DFT results

* Mg2KRbF6 (P4/mmm, No. 123), biaxially strained by -2.4% in the (001) plane: GGA-PBEsol lattice constant a 3.924 Å, lattice constant c 8.173 Å, density 3.790 g/cm³, mean distance to the nearest neighbour 2.141 Å, shortest distance from K to its first shell of neighbours 2.774 Å, longest distance from K to its first shell of neighbours 2.801 Å
* calcite-type VBO3 (R-3c), +1% biaxial strain in the (0001) plane: GGA-PBE lattice constant a 4.684 Å, lattice constant c 14.52 Å, density 3.964 g/cm³, mean distance to the nearest neighbour 1.523 Å, shortest distance from B to its first shell of neighbours 1.391 Å, longest distance from B to its first shell of neighbours 1.391 Å [observed: unstrained VBO3 (R-3c): a = 4.573, c = 14.32 Å (diffraction)]
* beta-Ge3N4: r²SCAN lattice constant a 8.052 Å, lattice constant c 3.083 Å, density 5.256 g/cm³, mean distance to the nearest neighbour 1.836 Å [observed: a = 8.028, c = 3.077 Å (β); Ge3N4 (rhombohedral, R-3): density 5.25 g/cm³ (pycnometry)]
* SnPbSSe (Amm2, No. 38), uniaxial strain ∥ [100]: -1%: r2SCAN+rVV10 lattice constant a 4.208 Å, lattice constant b 4.222 Å, lattice constant c 11.79 Å, density 6.926 g/cm³, mean distance to the nearest neighbour 2.699 Å, shortest distance from Se to its first shell of neighbours 2.651 Å